{"compound": "In₅Sb₄Bi", "space_group": "R3m", "system": "+1.6% biaxial strain in the (0001) plane", "method": "PET-OMat-S+D3(BJ) (machine-learned potential)", "volume per atom [Å³ per atom]": 37}
{"compound": "MgZn₂O₃", "space_group": "Cm", "method": "rigid-ion Morse (force field)", "volume per atom [Å³ per atom]": 12}
{"compound": "Ga₃O₄", "space_group": "Fd3̄m", "method": "GGA-PBE", "volume per atom [Å³ per atom]": 11}
{"compound": "rock-salt ErSb", "space_group": "Fm-3m", "system": "-2% biaxial strain in the (111) plane", "experimental value": "unstrained ErSb (Fm-3m): volume = 28.46 Å³/atom (diffraction)", "method": "SevenNet-l3i5 (machine-learned potential)", "volume per atom [Å³ per atom]": 29}
{"compound": "ordered Cd₀.₅Zn₀.₅Te", "space_group": "P4̄m2", "method": "PBEsol+D3(BJ)", "volume per atom [Å³ per atom]": 30}
{"compound": "ordered AlAs₀.₅Sb₀.₅", "space_group": "P4/mmm", "method": "WC", "volume per atom [Å³ per atom]": 21}
{"compound": "Na₆AsPS₄Se₄", "space_group": "P1", "system": "+0.5% biaxial strain in the (001) plane", "method": "PET-OMAD-S+D3(BJ) (machine-learned potential)", "volume per atom [Å³ per atom]": 21}
{"compound": "Bi3SbTe6", "space_group": "R3m", "method": "DFT-LDA", "volume per atom [Å³ per atom]": 33}
{"compound": "TaNbW₂S₄Se₄", "space_group": "P6̄m2", "method": "PBE+D3(BJ)", "volume per atom [Å³ per atom]": 19}
{"compound": "PtIr₃Ge₄", "space_group": "Pm", "method": "GGA-PBE", "volume per atom [Å³ per atom]": 16}
{"compound": "arsenic(III) selenide", "space_group": "C2/m", "experimental value": "volume = 23.13 Å³/atom (diffraction)", "method": "PBE+D3(BJ)", "volume per atom [Å³ per atom]": 23}
{"compound": "ordered Zn₀.₂₅Cd₀.₇₅Te", "space_group": "P4̄3m", "method": "r2SCAN+rVV10", "volume per atom [Å³ per atom]": 33}
{"compound": "ordered Cd₀.₅Zn₀.₅O", "space_group": "R3m", "method": "GGA-PBEsol", "volume per atom [Å³ per atom]": 14}
{"compound": "KCu₄In₆", "space_group": "P6̄m2", "method": "GGA-PBEsol", "volume per atom [Å³ per atom]": 20}
{"compound": "Hf₃ZrS₅Se₃", "space_group": "Cm", "system": "-0.5% biaxial strain in the (100) plane", "method": "PBE+D3(BJ)", "volume per atom [Å³ per atom]": 23}
{"compound": "CuInSn₂P₄", "space_group": "I4̄", "method": "GGA-PBE", "volume per atom [Å³ per atom]": 24}
{"compound": "MgZnSiO₄", "space_group": "C2/m", "method": "r²SCAN", "volume per atom [Å³ per atom]": 10}
{"compound": "HFeSe2", "space_group": "Cmcm", "method": "DFT-LDA", "remark": "doubtful", "volume per atom [Å³ per atom]": 16}
{"compound": "In₆SbAs₅", "space_group": "P3m1", "system": "-1% uniaxial strain along [0001]", "method": "r²SCAN", "volume per atom [Å³ per atom]": 29}
{"compound": "ordered Sn₁.₅Ge₀.₅C", "space_group": "P3m1", "system": "at 6 GPa", "method": "r²SCAN", "volume per atom [Å³ per atom]": 19}
{"compound": "AsGaSe₂Te", "space_group": "R3m", "method": "r2SCAN+rVV10", "volume per atom [Å³ per atom]": 24}
{"compound": "ZrSn2SiO8", "space_group": "C2/m", "method": "GGA-PBE", "volume per atom [Å³ per atom]": 11}
{"compound": "kesterite Cu₂HgSnSe₄", "system": "+2% biaxial strain in the (001) plane", "experimental value": "unstrained Cu2HgSnSe4 (I-42m): volume = 24.25 Å³/atom (diffraction)", "method": "PBEsol+D3(BJ)", "volume per atom [Å³ per atom]": 24}
{"compound": "Pb₃ZrTi₂O₉", "space_group": "Pm", "system": "+2.25% biaxial strain in the (001) plane", "method": "GGA-PBEsol", "volume per atom [Å³ per atom]": 14}